According to DFT-PBE, hexagonal HgAg2 (space group P-6m2, hexagonal) has a crystal density of 11.64 g/cm3, a mean distance to the closest neighbouring atom of 2.839 Å, a lattice parameter a of 4.835 Å, a unit-cell edge length c of 2.933 Å and a shortest distance between mercury and a neighbouring atom of 2.792 Å.
At the DFT (LDA) level, HfSnSiGeO8 (space group I-4m2) shows a crystal density of 6.697 g/cm3, a mean distance to the closest neighbouring atom of 1.751 Å, a lattice parameter a of 6.514 Å, a unit-cell edge length c of 6.146 Å and an average Sn-site bond length (8 nearest neighbors) of 2.187 Å.
At the DFT-PBEsol level, monoclinic V2TiTaO8 (space group Cm, monoclinic) shows a crystal density of 5.297 g/cm3, a mean distance to the closest neighbouring atom of 1.864 Å, a lattice parameter a of 12.32 Å, a cell parameter along the b axis of 3.790 Å, a unit-cell edge length c of 6.453 Å and a ∠(a, c) of the conventional cell of 107.4 degrees.
At the DFT-PBEsol level, hexagonal CoSe (cobalt(II) selenide) (space group P63mc, hexagonal) (pressure: 3 GPa) shows a crystal density of 7.250 g/cm3, a mean distance to the closest neighbouring atom of 2.219 Å and a shortest distance between cobalt and a neighbouring atom of 2.219 Å. As measured, CoSe (hexagonal, P63/mmc) at ambient pressure has a density of 7.65 g/cm³ (298 K).
According to DFT-PBE, trigonal GaIn2NAs2 (space group P3m1, trigonal) has a crystal density of 5.623 g/cm3, a mean distance to the closest neighbouring atom of 2.323 Å, a lattice parameter a of 3.992 Å, a unit-cell edge length c of 9.911 Å and an average N-site bond length (4 nearest neighbors) of 2.272 Å.
According to DFT-PBEsol, trigonal Be7HgS6Te2 (space group P3m1, trigonal) has a crystal density of 4.263 g/cm3, a mean distance to the closest neighbouring atom of 2.153 Å, a lattice parameter a of 3.635 Å, a unit-cell edge length c of 24.21 Å and an average Be-site bond length (4 nearest neighbors) of 2.216 Å.
According to DFT-PBE, orthorhombic V3Ga (vanadium-gallium) (space group Cmmm, orthorhombic) has a crystal density of 6.618 g/cm3, a mean distance to the closest neighbouring atom of 2.615 Å, a lattice parameter a of 3.180 Å, a unit-cell edge length c of 8.435 Å and a shortest distance between gallium and a neighbouring atom of 2.619 Å. In the lab, V3Ga (Pm-3n) shows a density of 6.64 g/cm³ (x-ray lattice parameters).
According to DFT-PBEsol, InGaSe3 (space group P63/mmc) has a crystal density of 5.688 g/cm3, a mean distance to the closest neighbouring atom of 2.582 Å, a lattice parameter a of 4.186 Å, a unit-cell edge length c of 16.22 Å and a Se-site bond distance averaged over the first neighbor shell of 2.667 Å.
At the DFT-PBEsol level, cubic RuMoSi (space group F-43m, cubic) shows a crystal density of 7.850 g/cm3, a mean distance to the closest neighbouring atom of 2.491 Å, a lattice parameter a of 5.754 Å and an average Ru-site bond length (8 nearest neighbors) of 2.491 Å.
At the DFT-PBEsol level, CsCl-type MnRh shows a crystal density of 9.823 g/cm3, a mean distance to the closest neighbouring atom of 2.588 Å, a lattice parameter a of 2.988 Å and an average Mn-site bond length (8 nearest neighbors) of 2.588 Å. In experiments on it, a = 3.044 Å.
According to DFT-PBEsol, RuCoGeSi (space group Pmn21) has a crystal density of 8.307 g/cm3, a mean distance to the closest neighbouring atom of 2.356 Å, a lattice parameter a of 2.979 Å, a cell parameter along the b axis of 5.634 Å, a unit-cell edge length c of 6.210 Å and an average Co-site bond length (12 nearest neighbors) of 2.660 Å.
At the DFT (LDA) level, rhombohedral PdNi (space group R-3m, rhombohedral) shows a crystal density of 11.09 g/cm3, a mean distance to the closest neighbouring atom of 2.563 Å, a lattice parameter a of 2.630 Å, a unit-cell edge length c of 12.39 Å and an average Pd-site bond length (12 nearest neighbors) of 2.596 Å.
At the DFT-r2SCAN level, γ-titanium aluminide shows a crystal density of 3.871 g/cm3, a mean distance to the closest neighbouring atom of 2.815 Å, a lattice parameter a of 2.815 Å, a unit-cell edge length c of 4.053 Å and an average Al-site bond length (12 nearest neighbors) of 2.832 Å. Experiment gives TiAl (tetragonal P4/mmm) a = 2.831, c = 4.067 Å (phase in multiphase Ta-doped Ti-Al alloy, XRD Rietveld refinement). Experiment gives TiAl (γ, L1_0, P4/mmm) a density of 3.837 g/cm³.
At the DFT-r2SCAN level, PtSb (space group Fm-3m) shows a crystal density of 12.64 g/cm3, a mean distance to the closest neighbouring atom of 2.751 Å, a lattice parameter a of 5.502 Å and a shortest distance between platinum and a neighbouring atom of 2.751 Å.
At the DFT-PBE level, fluorite-type Ga2Pt (space group Fm-3m, cubic) shows a crystal density of 10.21 g/cm3, a mean distance to the closest neighbouring atom of 2.604 Å, a lattice parameter a of 6.015 Å and an average Pt-site bond length (8 nearest neighbors) of 2.604 Å. Measurements on it find a = 5.91 Å (C1 (fluorite or antifluorite type)).
According to DFT-PBE, hexagonal Rh6MoW (space group P-6m2, hexagonal) has a crystal density of 13.01 g/cm3, a mean distance to the closest neighbouring atom of 2.701 Å, a lattice parameter a of 5.500 Å, a unit-cell edge length c of 4.373 Å and an average Rh-site bond length (12 nearest neighbors) of 2.726 Å.
At the DFT (LDA) level, orthorhombic ZrTiSi4 (space group Amm2, orthorhombic) shows a crystal density of 4.685 g/cm3, a mean distance to the closest neighbouring atom of 2.511 Å, a lattice parameter a of 3.586 Å, a cell parameter along the b axis of 3.568 Å, a unit-cell edge length c of 13.93 Å and an average Zr-site bond length (10 nearest neighbors) of 2.760 Å.
According to DFT-PBE, rhombohedral SnAlCr2Ti4 (space group R-3m, rhombohedral) has a crystal density of 5.835 g/cm3, a mean distance to the closest neighbouring atom of 2.670 Å, a lattice parameter a of 4.456 Å, a unit-cell edge length c of 21.90 Å and an average Cr-site bond length (14 nearest neighbors) of 2.913 Å.
At the DFT-PBE level, trigonal Zn2CdS2Se (space group P3m1, trigonal) shows a crystal density of 4.618 g/cm3, a mean distance to the closest neighbouring atom of 2.436 Å, a lattice parameter a of 4.000 Å, a unit-cell edge length c of 20.05 Å and an average Cd-site bond length (4 nearest neighbors) of 2.603 Å.
According to DFT-PBEsol, rhombohedral Ca4SrS5 (space group R-3m, rhombohedral) has a crystal density of 2.917 g/cm3, a mean distance to the closest neighbouring atom of 2.843 Å, a lattice parameter a of 4.035 Å, a unit-cell edge length c of 49.45 Å and an average Ca-site bond length (6 nearest neighbors) of 2.833 Å.
According to DFT (LDA), tetragonal PbZrO3 (lead zirconate) (space group P4mm, tetragonal) has a crystal density of 8.167 g/cm3, a mean distance to the closest neighbouring atom of 2.121 Å, a lattice parameter a of 4.085 Å, a unit-cell edge length c of 4.222 Å and an average Zr-site bond length (5 nearest neighbors) of 2.050 Å. Experimentally, PbZrO3 (Pbam) has a density of 8.3 g/cm³.
At the DFT-PBEsol level, nichromite (nickel chromite) (-2.25% uniaxial deformation along [001]) shows a crystal density of 5.450 g/cm3, a mean distance to the closest neighbouring atom of 1.946 Å, a distance from chromium to the closest atom in its first coordination shell of 1.955 Å, a longest Cr–X distance (X = first-shell neighbor) of 1.965 Å and a mean lateral strain ε_lat of 0.917 %. In experiments on unstrained NiCr2O4 (spinel, Fd-3m), the density is 5.27 g/cm³.
At the DFT-r2SCAN level, Al3As2Sb (space group Cm) shows a crystal density of 3.912 g/cm3, a mean distance to the closest neighbouring atom of 2.494 Å, a lattice parameter a of 13.68 Å, a cell parameter along the b axis of 4.135 Å, a unit-cell edge length c of 11.68 Å and a ∠(a, c) of the conventional cell of 115.1 degrees.
At the DFT-PBE level, monoclinic SnGeSb4S8 (space group Cm, monoclinic) shows a crystal density of 4.209 g/cm3, a mean distance to the closest neighbouring atom of 2.524 Å, a lattice parameter a of 12.54 Å, a cell parameter along the b axis of 5.554 Å, a unit-cell edge length c of 11.46 Å and a ∠(a, c) of the conventional cell of 112.5 degrees.